First-principles data

compound; space group; system; functional; remark; computed band gap [eV]; experiment
α-cristobalite SiO2; P41212; -; DFT (LDA); -; 5.63; SiO2 (α-quartz, P3121): band gap 8.9 eV
Ti3MoAl8; Amm2; -0.75% uniaxial strain along [100]; DFT (LDA); -; 0.00; -
zinc-blende GaSb; F-43m; -1.6% uniaxial strain along [001]; PBE+D3; -; 0.00; unstrained GaSb (zinc blende, F-43m): band gap 0.72 eV (300 K, optical absorption)
clausthalite (PbSe); -; (111) in-plane biaxial strain of +1%; PW91; -; 0.16; unstrained PbSe (Fm-3m): band gap 0.28 eV (300 K)
Al₂GaP₃; P3m1; -; HSE06@PBE; -; 2.26; -
ZnTe; F-43m; +1.5% biaxial strain in the (001) plane, other dimensions held; GW (G₀W₀@PBE); -; 1.74; unstrained ZnTe (F-43m): band gap 2.39 eV (2 K)
ordered BaZr₀.₅Ti₀.₅O₃; Fm3̄m; under 10 GPa; GW (G₀W₀@PBE); -; 3.87; BaZr0.5Ti0.5O3 (alloy, Pm-3m) at ambient pressure: band gap 3.3 eV (diffuse reflectance)
N₂SiZn; P3m1; -; revPBE; -; 0.80; -
LaPb2TaO6; C2/m; -; HSE06@PBE; -; 2.89; -
ordered Hf₀.₂₅Ti₀.₂₅Zr₀.₅S₂; C222; +3% biaxial strain parallel to (100), zero out-of-plane strain; GFN1-xTB (tight binding); -; 0.57; -
layered LiO₂Rh; -; -; HSE03; -; 3.14; -
SrNbSbS6; P312; -1.5% uniaxial strain along [0001]; DFT (LDA); -; 0.00; -
ordered AlSe₀.₅S₀.₅; P3m1; under 4.5 GPa; PBE0; -; 2.30; -
NiPS₃; C2/m; +0.5% axial strain in the [100] direction; PBE+D3(BJ); -; 0.43; NiPS3 (C2/m): optical gap 1.8 eV (roughly, the onset of absorption above weak d–d peaks, between 10 and 400 K, by spectroscopic ellipsometry, on a single crystal)
BeMnV; Ama2; (001) in-plane biaxial strain of +0.5%; AM05; -; 0.00; -
InS; -; two-dimensional (2D) nanosheet, +1.5% in-plane uniaxial strain perpendicular to the shortest lattice vector; DFT-PBEsol; -; 1.83; -
C15 TaV₂; Fd3̄m; cell parameters taken from HfV₂; WC; -; 0.00; unstrained TaV2 (C-15, Fd-3m): band gap 0 eV (a metal, no gap)
CdMgO₃Zn; Cm; -; HSE06@PBE; -; 2.42; -
As₂FeMo; Pmn2₁; -4.5% biaxial strain parallel to (100), zero out-of-plane strain; DFT-PBE; -; 0.00; -
GePb₅S₄Se₂; C2/m; -; DFT-PBE; -; 0.38; -
AgO4I; I-42m; -; PBE+D3(BJ); doubtful: the gap is so narrow that the bands may be crossed or inverted; 0.09; AgO4I (I41/a): band gap 1.69 eV (direct)
O₃SiZn; Ibam; -1% axial strain in the [010] direction; HSE06@PBE; -; 5.41; -
GeBiSbTe4; -; sheet, +1.5% uniaxial strain along a shortest lattice vector; HSE06@PBE; -; 0.67; -
ordered Zn₀.₇₅Hg₀.₂₅Te; P4̄3m; under 2 GPa; DFT-PBEsol; -; 0.79; -